| formula | symmetry | functional | magnetic moment [μ_B/atom] | lab value |
|---|---|---|---|---|
| AgCrP2Se6 | C2 | r2SCAN+rVV10 | 0.3 | - |
| Gd₂Si₂O₇ | C2/m, #12 | DFT (r2SCAN) | 0.0 | - |
| AgTeO4 | P21/c | DFT (r2SCAN) | 0.0 | - |
| In₃CrF₆ | R3̄, #148 | r2SCAN+U | 0.3 | - |
| Ba₂CaCu₂HgO₆ (Hg1212) | - | DFT (r2SCAN) | 0.0 | - |
| ilmenite-type CoMnO₃ | - | r2SCAN+U | 0.0 | saturation moment per atom = 0.144 μB (ilmenite, extrapolated to 0 K and infinite field) |
| Sr₂FeMoO₆ | C2/m, #12 | r2SCAN+U | 0.4 | Sr2FeMoO6 (tetragonal double perovskite, I4/m): saturation moment per atom = 0.325 μB (polycrystal, 100 K, magnetisation curve) |
| Ba₂Fe₂OS₂F₂ | I4/mmm, #139 | DFT (r2SCAN) | 0.0 | - |
| ScTiO | P4/nmm | DFT (r2SCAN) | 0.0 | - |
| BaCoIrO₆ | P312, #149 | r2SCAN+U | 0.0 | - |
| FeIr₃ | Pm3̄m, #221 | DFT (r2SCAN) | 0.0 | - |
| Y₁₅HfO₂₄ | C2, #5 | DFT (r2SCAN) | 0.0 | - |
| LaMnSbO6 | P312 | r2SCAN+U | 0.0 | - |
| NiFeN | P4/mmm, #123 | DFT (r2SCAN) | 1.0 | - |
| cubic perovskite SrFeO₃ | - | r2SCAN+U | 0.8 | saturation moment per atom = 0.7 μB (in a saturating field, 4 K, pulsed-field magnetization along [111]) |
| AlCrS₃ | Cmc2₁, #36 | r2SCAN+rVV10 | 0.6 | - |
| rokühnite (FeCl₂·2H₂O) | - | r2SCAN+U+rVV10 | 0.0 | saturation moment per atom = 0.4722 μB (in a saturating field, 4 K, static-field magnetization) |
| sarcopside-type Co₃(PO₄)₂ | - | r2SCAN+U | 0.2 | - |
| SrRu₃O₁₂ | R3c, #161 | DFT (r2SCAN) | 0.1 | - |
| CuCN₂ | Cmcm, #63 | r2SCAN+rVV10 | 0.0 | - |
| Bi₂RuO₆ | P4₂/mnm, #136 | DFT (r2SCAN) | 0.0 | - |
| C2/c clinoferrosilite (FeSiO₃) | - | r2SCAN+U | 0.0 | - |
| Ca₃Fe₃SbSi₂O₁₄ | P321, #150 | r2SCAN+U | 0.2 | - |
| NaBa3IrO6 | R-3c | DFT (r2SCAN) | 0.0 | - |
| EuMgH₄ | Cmc2₁, #36 | DFT (r2SCAN) | 1.2 | - |
| Li₂RuF₆ | P4₂/mnm, #136 | DFT (r2SCAN) | 0.0 | - |
| pseudo-hollandite TlCr₅S₈ | - | DFT (r2SCAN) | 0.0 | - |
| ZnFeAlO₄ | Imma, #74 | r2SCAN+U | 0.0 | - |
| U(PO4)Cl | Cmcm | r2SCAN+U | 0.3 | - |
| CrI₂ | C2/m, #12 | r2SCAN+U+rVV10 | 0.0 | - |
| monoclinic YbNbO₄ | - | DFT (r2SCAN) | 0.2 | - |
| Y₃MnAlS₇ | P6₃, #173 | DFT (r2SCAN) | 0.0 | - |